HSE06 predicts that Cs₄HgP₂ (R3̄m, rhombohedral) has a theoretical bandgap energy of 1.33 eV.

HSE06 predicts that Ti₅RhSb₂ (I4/mcm, tetragonal) has a theoretical bandgap energy of 0.00 eV.

HSE06 predicts that Pt₄B (R3̄m, rhombohedral) has a theoretical bandgap energy of 0.00 eV.

r2SCAN gives the (1 1 0) face of VPd (P4/mmm, tetragonal) (t_film = 9.4 Å) a theoretical bandgap energy of 0.00 eV.

HSE06 predicts that Nb₄VGa₃ (I4/mcm, tetragonal) has a theoretical bandgap energy of 0.00 eV.

r²SCAN+SOC predicts that ordered MgIn₀.₈Al₀.₂ (P4/mmm, tetragonal) has a theoretical bandgap energy of 0.00 eV.

HSE06 gives the (1 0 0) face of BaMg₅Pt₂ (Immm, orthorhombic) (t_film = 10.8 Å) a theoretical bandgap energy of 0.00 eV.

HSE12s gives a free-standing 2D crystal of Sb₃Se₄ (R3̄m, rhombohedral) (1L) a theoretical bandgap energy of 0.00 eV.

N12 gives the (112̄0) face of ordered Hg₀.₂₅Zn₀.₇₅Se (P3m1, trigonal) (t_film = 6.1 Å) a theoretical bandgap energy of 1.85 eV.

HSEsol predicts that the (0 1 0) face of Cu₂HgSiSeTe₃ (Cm, monoclinic) (t_film = 12.8 Å) (remark: doubtful: the cells may differ in a second way, such as a distortion that only some of them made, so their differences needn't come from the stated change) has a theoretical bandgap energy of 1.09 eV.

r2SCAN gives the (112̄0) face of Cd₂HgS₃ (P3m1, trigonal) (t_film = 6.2 Å) a theoretical bandgap energy of 1.74 eV.

HSE12s predicts that the (101̄0) face of β-NaN₃ (t_film = 7.4 Å) has a theoretical bandgap energy of 2.45 eV.

mBEEF gives Au6InSb (Pmm2) a theoretical bandgap energy of 0.00 eV.

HSE06 predicts that a (110) film of MgZr2Pt (about 12 Å thick, with Ca for the outermost Mg) has a theoretical bandgap energy of 0.00 eV.

HSE03 gives W₂Mo (I4/mmm, tetragonal) a theoretical bandgap energy of 0.00 eV.

HSEsol predicts that GaAl2N3 (C2/m) has a theoretical bandgap energy of 4.23 eV. Experiment gives GaAl2N3 (alloy, P63mc) a band gap of 4.87 eV (film, optical transmittance and reflectance).

TM gives RuPtZnAl (F4̄3m, cubic) a theoretical bandgap energy of 0.00 eV.

HSEsol gives the (100) surface of WPt2Ni2 (C2/m) (9.0 Å film) a theoretical bandgap energy of 0.00 eV.

PBEsol predicts that the (1 0 0) face of YHfNi (P4/nmm, tetragonal) (t_film = 13.3 Å) has a theoretical bandgap energy of 0.00 eV.

optB88-vdW predicts that a free-standing 2D crystal of SbAt₃ (R3̄, rhombohedral) (3-layer-thick film) has a theoretical bandgap energy of 1.56 eV.

rMS-RPBEl gives ScAlO₃ perovskite a theoretical bandgap energy of 5.15 eV.

r2SCAN predicts that a film with its surfaces parallel to the (110) planes of SrSc₄Zn₅ (slab thickness of about 7 Å, indexed in the ordered cell, Sr atoms nearest the surface replaced with Ba) has a theoretical bandgap energy of 0.00 eV.

PBEsol predicts that Ag4TeO5 (I4/m) has a theoretical bandgap energy of 0.00 eV.

HISS predicts that the (1 1 0) face of La₂RhPdGe₄ (Amm2, orthorhombic) (t_film = 6.2 Å) has a theoretical bandgap energy of 0.00 eV.